Calculated properties

## trigonal CsRbLiInH6 (P3m1)
DD-r2SCANH results
theoretical band gap: 3.88 eV

## orthorhombic TaC (Cmcm)
GGA-PBEsol results
density: 13.40 g/cm³
mean distance to the nearest neighbour: 2.179 Å
lattice constant a: 3.097 Å
lattice constant b: 10.08 Å
lattice constant c: 3.064 Å
mean distance from the C site to its 2 nearest neighbours: 2.179 Å
experiment: TaC (NaCl type, Fm-3m): density = 14.65 g/cm³ (X-ray)

## tetragonal NbVF6 (I4/mmm)
DFT-LDA results
density of states within about 0.4 eV of the Fermi level: 0.560 states/eV per atom
largest spin moment on one atom: 2.205 μB

## tetragonal Sc4ZrN4 (I4/m)
GGA-PBEsol results
resistivity at 300 K: 22.9 μΩ cm

## trigonal Ti2Si3C5 (P3m1)
HSE results
mean electron mass: 0.68 electron masses

## rhombohedral Al2CO (R-3m)
DFT-LDA results
remark: doubtful: it includes the strain energy of another functional's geometry
energy of formation: -1.44 eV per atom

## tetragonal TiPt6Pd (P4/mmm)
EAM (force field) results
bulk modulus: 253 GPa

## cubic AlN (F-43m), -1.5% uniaxial strain along [111]
DFT-LDA results
volume: 10.1 Å³ per atom
experiment: unstrained AlN (P63mc): volume = 10.43 Å³/atom (diffraction)

## trigonal HfSSe (P3m1), at 8 GPa
DFT-LDA results
volume: 19.3 Å³ per atom

## monoclinic InZn (C2/m)
GGA-PBEsol results
mean distance from the Zn site to its 12 nearest neighbours: 3.085 Å

## trigonal SnGeSi6 (P3m1)
WC results
theoretical band gap: 0.00 eV

## trigonal MgCd4ZnSe6 (P3m1)
GGA-PBEsol results
elastic constant C13: 37.35 GPa
elastic constant C33: 88.21 GPa
elastic constant C44: 13.61 GPa
Poisson's ratio (Hill average): 0.362
longitudinal speed of sound in a polycrystal: 3.748 km/s
transverse speed of sound in a polycrystal: 1.745 km/s

## Sn2HfSiO8 (C2/m)
GGA-PBEsol results
mean electron mass: 0.30 electron masses

## MoPt2-type VPt2
PBEsol+SOC results
density of states within about 0.2 eV of the Fermi level: 0.704 states/eV per atom

## orthorhombic PdP2O6 (Pmna), -1.5% uniaxial strain along [100]
MACE-MPA-0 (machine-learned potential) results
remark: without LO-TO splitting
top optical phonon: 1121 cm⁻¹

## orthorhombic TiNbRu3Al (Amm2)
GGA-PBEsol results
bulk modulus: 240 GPa

## trigonal Ga2Al2PSb3 (P3m1)
GGA-PBEsol results
shear modulus (Hill average): 31.93 GPa
Young's modulus (Hill average): 80.97 GPa
elastic constant C11: 104.3 GPa
elastic constant C12: 39.59 GPa
elastic constant C13: 28.12 GPa
elastic constant C33: 122.8 GPa

## rhombohedral Pb3SnO6 (R-3), +1% uniaxial strain along [11-20]
HSE results
theoretical smallest direct gap: 2.429 eV

## orthorhombic Nb4PdAg (Cmmm), on the lattice of Zr4PdAg
WC results
density of states within about 0.2 eV of the Fermi level: 1.878 states/eV per atom

## rhombohedral K4ZnSb2 (R-3m), +2% biaxial strain in the (10-10) plane, other dimensions held
GGA-PBEsol results
remark: doubtful
mean electronic relative permittivity: 5.318
long-wavelength refractive index (mean over directions): 2.306

## orthorhombic ScPb (Cmcm)
r²SCAN results
volume: 25.2 Å³ per atom

## triclinic CdAl2SeTe3 (P1)
DFT-LDA results
volume: 29.3 Å³ per atom

## rhombohedral Ag3PO4 (R3c)
MACE-MPA-0 (machine-learned potential) results
energy of formation: -1.21 eV per atom
experiment: Ag3PO4 (cubic, P-43n): formation enthalpy = -990 kJ/mol (298 K)

## trigonal YSc5N6 (P-3m1)
HSE12s+SOC results
volume: 11.8 Å³ per atom

## tetragonal CoNi2Ge3 (P4/mmm)
GGA-PBEsol results
volume: 12.3 Å³ per atom

## tetragonal PtPdPb4 (P4/mmm)
HISS results
lowest optical phonon at the zone centre (negative if imaginary): 36.86 cm⁻¹

## TiNiIn5 (P4/mmm)
BEEF-vdW results
density of states within about 0.2 eV of the Fermi level: 0.704 states/eV per atom

## rhombohedral Al5PBi2Sb2 (R3m), +1.6% biaxial strain in the (0001) plane
GAM results
lowest optical phonon at the zone centre (negative if imaginary): 30.21 cm⁻¹

## hexagonal HfNb2 (P-6m2)
GGA-PBEsol results
density of states within about 0.2 eV of the Fermi level: 1.201 states/eV per atom
mean Fermi velocity: 3.275 10⁵ m/s
elastic constant C11: 218.4 GPa
elastic constant C12: 128.4 GPa
elastic constant C13: 95.21 GPa
elastic constant C33: 288.7 GPa

## tetragonal AlP (P42/mnm), +3% uniaxial strain along [001], other dimensions held
HSE results
theoretical band gap: 2.23 eV
experiment: unstrained AlP (cubic, F-43m): band gap = 2.4 eV (298 K)

## rhombohedral Sc2InN (R-3m)
TM results
density of states within about 0.2 eV of the Fermi level: 0.507 states/eV per atom
mean Fermi velocity: 4.644 10⁵ m/s

## rhombohedral SrCu2Al (R-3m)
PET-MAD-S 1.6 (machine-learned potential) results
elastic constant C44: 13.81 GPa
Poisson's ratio (Hill average): 0.281
longitudinal speed of sound in a polycrystal: 4.344 km/s
transverse speed of sound in a polycrystal: 2.398 km/s
elastic Debye temperature: 286.9 K